Na4K2I5Cl (space group C2/m, #12) | r²SCAN | computed band gap 4.2 eV
ScBi2Se4 (space group R-3m) | r2SCAN+rVV10 | density of states within about 0.2 eV of the Fermi level 0.436 states/eV per atom
tetragonal thallium indium selenide | r²SCAN | elastic constant C33 80.32 GPa | elastic constant C44 11.70 GPa | Poisson's ratio (Hill average) 0.285 | longitudinal speed of sound in a polycrystal 2.611 km/s | transverse speed of sound in a polycrystal 1.433 km/s | elastic Debye temperature 155.0 K [experiment: C33 83.54 GPa (single crystal, ultrasonic pulse-echo overlap), C44 11.88 GPa (single crystal, ultrasonic pulse-echo overlap)]
La2PdNiSn2 intermetallic (space group P-6m2, #187) | AM05 | density of states within about 0.2 eV of the Fermi level 0.747 states/eV per atom
RbNaPo (space group P4/nmm, #129) | HSE06 | density 4.356 g/cm³ | mean distance to the nearest neighbour 3.424 Å | lattice constant a 5.298 Å | lattice constant c 8.622 Å | mean distance from the Rb site to its 9 nearest neighbours 3.925 Å
Nb4Mo2Si3Ge (space group Immm) | HISS | computed band gap 0.0 eV
strontium nickel niobate (space group P-3m1, #164) | HSE03 | computed band gap 3.7 eV
C5H4P2O3Se2 (space group P-1, #2) | r2SCAN+D4 | energy of formation -0.1 eV per atom
Hf2Al2C3 (hafnium aluminum carbide) (space group C2/m, #12) | r²SCAN | energy of formation -0.5 eV per atom
Ba2NbMoO6 (barium niobium molybdenum oxide) (space group Fm-3m, #225), at 20 GPa | WC (remark: not the ground state) | net moment 0.0 μB per atom
γ-bismuth pyrostannate, -1% biaxial strain in the (110) plane | HSE06 | density 8.643 g/cm³ | mean distance to the nearest neighbour 2.115 Å | shortest distance from Bi to its first shell of neighbours 2.284 Å | longest distance from Bi to its first shell of neighbours 2.600 Å | strain normal to the (110) plane 0.905 %
Be3Zn4S5Se2 (space group R3m, #160) | HSE06 | computed smallest direct gap 3.867 eV